First-principles data

formula  space group  case  theory  result  experiment
Ba₃H₅I  P6̄m2  -  HSE  computed direct band gap 3.57 eV  -
O'3-sodium nickel oxide  C2/m  -  r2SCAN+U  largest site-resolved magnetic moment 0.99 μ_B; saturation magnetization 0.00 T; ferromagnetic stabilization energy relative to the lowest competing magnetic order -4.3 meV per magnetic atom  ordered moment = 1 μB (monoclinic Jahn-Teller distorted layered structure, powder, for Ni, neutron diffraction)
As₂Te₂Se  R3̄m  chromium substitutional on arsenic (Cr(As))  the study of a defect (r2SCAN+rVV10, against HSE06's band edges)  defect formation enthalpy at mid-gap EF under the growth conditions most favourable to the defect 0.28 eV  -
pyrite-type MgSe2  Pa-3  -  r²SCAN  computed direct band gap 2.18 eV  -